Computed values

orthorhombic Sn3Mg4 (Immm) (at 1 GPa) was studied in r2SCAN, where its density of states N(E) averaged over approximately E_F ± 0.2 eV equals 0.366 states/eV per atom.
Within r2SCAN+D3(BJ), trigonal Mo3S4Te2 (P3m1) is found to have a unit cell dimension a of 3.279 Å, a lattice parameter c of 20.02 Å, a density ρ of 5.982 g/cm^3 and an average distance from each atom to its closest neighbor of 2.513 Å.
trigonal Zr2WTaS8 (P3m1) was studied in r2SCAN+D3(BJ), where its unit cell dimension a equals 3.394 Å, its lattice parameter c equals 24.67 Å, its density ρ equals 5.423 g/cm^3 and its average distance from each atom to its closest neighbor equals 2.503 Å.
monoclinic SnZr3Se2Te6 (P2/m) was studied in HSE06, where its density of states N(E) averaged over approximately E_F ± 0.4 eV equals 0.229 states/eV per atom.
hexagonal Ni5Ir (P-62m) (-1.5% biaxial strain in the (0001) plane) was studied in PBEsol (remark: doubtful), where its magnetocrystalline anisotropy energy (positive for an easy axis) equals 0.586 meV/atom and its volumetric magnetocrystalline anisotropy K_mc (positive for easy axis, negative for easy plane) equals 8.596 MJ/m³.
PbBi2Te2Se2 (P2/m) (+3% uniaxial strain along [100], other dimensions held) was studied in r2SCAN+rVV10, where its hole effective mass m_h* harmonically averaged over directions equals 0.332 m0, its strain energy per atom equals 5.981 meV/atom and its uniaxial normal stress (compression negative) equals 1.981 GPa.
MgCd3SeTe3 (R3m) was studied in SCAN+rVV10, where its calculated smallest valence-to-conduction band gap at the same k-point equals 1.093 eV.
Within PET-OMAD-S (machine-learned potential), tetragonal SnZnCdMgS4 (I-4) (remark: without LO-TO splitting) is found to have a highest optical phonon frequency at Γ of 324 cm^-1.
trigonal Sr3Ga3Ge2TaO14 (P321) (+3% biaxial strain in the (0001) plane) was studied in DD-r2SCANH, where its calculated electronic band gap equals 6.74 eV.
orthorhombic NiInLi2F8 (Cmmm) was studied in LDA (remark: doubtful: it includes the strain energy of another functional's geometry), where its formation energy equals -2.60 eV per atom.
orthorhombic C7BrF4N (Pna2_1) (at 4 GPa) was studied in HSE06+D3, where its calculated smallest valence-to-conduction band gap at the same k-point equals 3.956 eV and its hole effective mass m_h* harmonically averaged over directions equals 2.088 m0.
rhombohedral PbB2SnO6 (R-3) was studied in LDA, where its calculated electronic band gap equals 3.26 eV.
monoclinic NiRu3W2 (Cm) (-1.2% biaxial strain in the (100) plane) was studied in r2SCAN, where its maximum distance from Ni to its first-shell neighbors equals 2.938 Å and its lattice strain perpendicular to the (100) planes equals 1.421 %.
tetragonal Ga7AsSb6 (I-4m2) was studied in HSE06, where its calculated smallest valence-to-conduction band gap at the same k-point equals 0.679 eV and its hole effective mass m_h* harmonically averaged over directions equals 0.084 m0.
orthorhombic Sn3PdP4 (Fmm2) was studied in BEEF-vdW, where its density of states N(E) averaged over approximately E_F ± 0.4 eV equals 0.142 states/eV per atom.
Within HSE06+D3, orthorhombic Ge2H6O2S (Cmcm) (-2.25% uniaxial strain along [010]) is found to have a calculated electronic band gap of 4.22 eV.
tetragonal Zn3Ir4Si (I4/mmm) was studied in optB88-vdW, where its volume per atom equals 13.8 Å^3/atom.
Within r2SCAN, rhombohedral ZrScP2 (R-3m) (-2.4% uniaxial strain along [0001]) is found to have a unit cell dimension a of 3.769 Å, a lattice parameter c of 17.98 Å, a density ρ of 4.463 g/cm^3, an average distance from each atom to its closest neighbor of 2.640 Å, a d_min(P–first shell) of 2.638 Å and a maximum distance from P to its first-shell neighbors of 2.646 Å.
Within PBEsol+DMFT, orthorhombic Al5Mn3 (Cmmm) (+1.5% biaxial strain in the (001) plane, other dimensions held) is found to have a largest screened d-shell local moment in the paramagnetic phase of 2.445 μB and a largest instantaneous d-shell moment m_inst of 2.878 μB.
NbRu2Al (P4/mmm) (-0.5% biaxial strain in the (100) plane) was studied in AM05, where its volume per atom equals 14.2 Å^3/atom. Experiment gives unstrained NbRu2Al (Fm-3m) a volume of 14.43 Å³/atom (diffraction).
Zr2HfS2Se4 (P3m1) (+0.75% biaxial strain in the (0001) plane) was studied in rVV10, where its strain energy per atom equals 1.133 meV/atom and its mean in-plane stress (negative in compression) equals 0.991 GPa.
Within PBEsol, monoclinic SiSn (Cm) (-1.5% biaxial strain in the (001) plane) is found to have a calculated electronic band gap of 0.00 eV.
tetragonal Ga4MoVTi (I-4m2) was studied in PET-OMAD-S (machine-learned potential), where its G_H equals 84.86 GPa, its E_VRH equals 212.1 GPa, its elastic stiffness constant C11 equals 237.6 GPa, its elastic stiffness constant C12 equals 114.5 GPa, its elastic stiffness constant C13 equals 78.97 GPa and its elastic stiffness constant C33 equals 250.8 GPa.
wolframite-type MoNiO4 (P2/c) was studied in PBEsol, where its net spin moment equals 0.33 μB per atom.
rhombohedral HfMg2GeO6 (R3) (+3.6% uniaxial strain along [0001], other dimensions held) was studied in HSE06, where its electron band mass equals 0.44 m0.
Within r2SCAN+rVV10, SnS2 (P21/c) (remark: without LO-TO splitting) is found to have a highest optical phonon frequency at Γ of 391 cm^-1. Experimentally, SnS2 (P-3m1) has a highest zone-centre phonon of 339 cm⁻¹ (single crystal, room-temperature far-infrared reflectivity).
Within r2SCAN, tetragonal Zn2Ir4TiHf (P4/mmm) (P4/mmm order with 33% unlike pairs) is found to have a volume per atom of 14.8 Å^3/atom.
PdAu5Zn4 (Cmmm) (on the lattice of PdAu5Cu4) was studied in PBEsol, where its calculated electronic band gap equals 0.00 eV.
Within PBEsol, orthorhombic MnLaGe (Pmmn) (spins up-up-down-down) is found to have a volume per atom of 20.6 Å^3/atom.
CaGeTe2 (R-3m) was studied in HSE06, where its unit cell dimension a equals 4.360 Å, its lattice parameter c equals 21.64 Å, its density ρ equals 5.144 g/cm^3 and its average distance from each atom to its closest neighbor equals 3.061 Å.
tetragonal InZn4Cu5 (P4/mmm) (+0.8% uniaxial strain along [110]) was studied in HSE06, where its density of states N(E) averaged over approximately E_F ± 0.2 eV equals 0.196 states/eV per atom, its strain energy per atom equals 0.281 meV/atom and its uniaxial normal stress (compression negative) equals 0.855 GPa.
monoclinic Hf2Se3 (C2/m) (on the lattice of Hf2S3) was studied in HSE12, where its calculated electronic band gap equals 0.00 eV.